DFT results

compound	space group	expt.	method	result
Cs$_3$V$_7$O$_{16}$	#2	-	r²SCAN+U	calculated least direct gap 0.44 eV
FeF$_3$ (iron(III) fluoride)	#204	FeF3 (R-3c): volume 12.98 Å³/atom (diffraction)	r²SCAN+U	volume 13.4 Å³/atom